DFT results

crystal; space group; system; functional; remark; result; experiment
HfN (hafnium nitride); P6_3/mmc; -; DFT-PBEsol; -; formation energy from the elements -1.95 eV/atom; HfN (Fm-3m): formation enthalpy -369.3 kJ/mol (298 K)
HfSn3O8 (hafnium tin oxide); C2/m; -; GLLB-SC; -; electron band mass 0.32 m_e; -
Cu; -; -; rSCAN; -; "average DOS within approximately ±0.2 eV of the Fermi level 0.283 states/eV per atom; average Fermi velocity 11.55 10⁵ m/s"; -
SnGe2SeTe2; P3m1; -; DFT (LDA); -; electron band mass 0.20 m_e; -
BN; F-43m; -1.6% biaxial strain in the (001) plane; DFT-PBE; -; "lowest zone-center optical phonon frequency (negative if imaginary) 1050 cm-1; relative permittivity εr (electronic contribution, averaged over directions) 4.584"; unstrained BN (F-43m): electronic permittivity 4.5
TiTe2 (titanium telluride); P6_3/mmc; on the lattice of MoTe2; DFT-PBE; -; density of states at the Fermi energy 0.663 states/eV per atom; -
GaScTe2H2; Pmm2; -; DFT-PBEsol; -; volume per atom 17.5 Å³/atom; -
delta′-NbN; -; -; DFT-PBEsol; -; "density 8.515 g/cm³; average nearest-neighbor distance 2.193 Å; a 2.957 Å; c lattice constant 5.507 Å; smallest separation between any niobium atom and another atom 2.193 Å"; "a = 2.968, c = 5.535 Å (δ (NbN II), hexagonal, X-ray powder diffraction); NbN (NaCl type, Fm-3m): density 8.4 g/cm³"
TaMoCo6 intermetallic; P4/mmm; -; PET-OMat-S (machine-learned potential); -; "isotropic shear modulus μ (Hill approximation) 120.3 GPa; VRH-averaged elastic modulus E 305.6 GPa; elastic constant C11 404.6 GPa; elastic constant C12 87.22 GPa; elastic constant C13 171.2 GPa; elastic constant C33 325.7 GPa"; -
ZnSe (zinc selenide); -; +3% biaxial strain in the (001) plane; Stillinger-Weber (force field); -; volume per atom 23.4 Å³/atom; unstrained ZnSe (F-43m): volume 22.76 Å³/atom (diffraction)
ScGa2B3P6; P3m1; -; vdW-DF-C09; -; average DOS within approximately ±0.4 eV of the Fermi level 0.315 states/eV per atom; -
Pb3Nb2O8 (lead niobium oxide); C2; -; PET-OMAD-S (machine-learned potential); -; volume per atom 15.8 Å³/atom; -
Li3PS4; I-42m; at 5 GPa; DFT-PBEsol; doubtful; harmonic mean of the directional hole effective masses 1.003 m_e; -
SrBiFeMnO6; R3; -4.5% uniaxial strain along [0001]; DFT-PBE; -; volume per atom 11.8 Å³/atom; -
ZrHfPbSrO6; R3m; -; DFT-PBE; -; formation energy from the elements -2.93 eV/atom; -
H2CdO2; Cm; +2% uniaxial strain along [100]; DFT-PBEsol; -; "a 6.709 Å; unit-cell parameter b 9.993 Å; c lattice constant 3.437 Å; density 4.927 g/cm³; average nearest-neighbor distance 1.250 Å; shortest O nearest-neighbour distance 0.986 Å"; "H2CdO2 (Cm): b = 10.223 Å (X-ray diffraction, on the paper's own axes); unstrained H2CdO2 (γ, monoclinic Im, Cm): density 4.908 g/cm³ (powder, X-ray density)"